rVV10 run on orthorhombic perovskite NaOsO3 finished: local spin moment on Os = 0.83 Bohr magnetons [measured: ordered moment = 1 μB (perovskite, for Os)]
PET-OMAD, Reuss's bound at 300 K, on a structure that the potential relaxed and DFT didn't run on Ti3GeC2 [#194] finished: bulk elastic modulus = 166 GPa [measured: bulk modulus = 197 GPa (powder, diamond-anvil X-ray diffraction)]
vdW-DF-cx run on BGO (Bi4Ge3O12) finished: average volume per atom = 15 Å3/atom [measured: volume = 15.22 Å³/atom (diffraction)]
PBEsol with its own U and V run on inverse spinel NiFe2O4 [Imma], on the r2SCAN+U structure finished: local spin moment on Fe = 3.90 Bohr magnetons [measured: NiFe2O4 (inverse spinel, Fd-3m): ordered moment = 4.73 μB (for Fe, octahedral B site, neutron diffraction)]
r2SCANh run on RbTiO(PO4) [Pna21] finished: computed band gap = 4.5 eV [measured: optical gap = 3.44 eV (along a, polarized transmission)]
LC-ωPBE run on chalcopyrite ZnGeAs2, on the r2SCAN structure finished: computed min. direct gap = 5.23 eV [measured: band gap = 1.15 eV (chalcopyrite, 300 K)]
r2SCAN+rVV10 run on UO [#225] finished: local spin moment on U = 1.67 Bohr magnetons
PBE0 run on β-Mo2N finished: enthalpy of formation = -0.2 eV/atom [measured: formation enthalpy = -81.89 kJ/mol (powder, 298 K, combustion calorimetry)]